r2SCAN0 run on Ag2 Ge1 S3 in Cc, no. 9 finished: atomic volume = 22.2 Å3/atom [observed: Ag2 Ge1 S3 (Cmc21): volume = 22.06 Å³/atom (diffraction)]
r²SCAN run on Mo4 Nb1 Ta1 in Cmmm, no. 65 finished: largest Mo–ligand distance in the first coordination shell = 2.793 Å
LC-ωPBE run on Al6P3AsSb2 in P3m1, +0.5% uniaxial strain along [0001] finished: calculated band-gap energy = 5.24 eV
GGA-PBEsol run on Ag2 Ca1 S2 Se2 Si1 in C2, no. 5 finished: atomic volume = 21.9 Å3/atom
PET-MAD-S 1.6 (machine-learned potential) run on Ca2 Ga3 Mg1 in R-3m, no. 166 finished: E_form = -0.44 eV atom⁻¹
CAM-B3LYP run on K2 Rb2 S1 Se1 in Pmn21, no. 31, (010)-plane biaxial strain: -0.5% finished: calculated lowest direct band-gap energy E_dir = 5.712 eV
r2SCAN-L run on Ba1 In2 La1 Zn2 in P-3m1, no. 164 finished: atomic volume = 28.8 Å3/atom
SCAN run on Li1 Na1 S4 Ta2 in P-3m1, no. 164 finished: hole eff. mass (directional harmonic avg.) = 0.585 m₀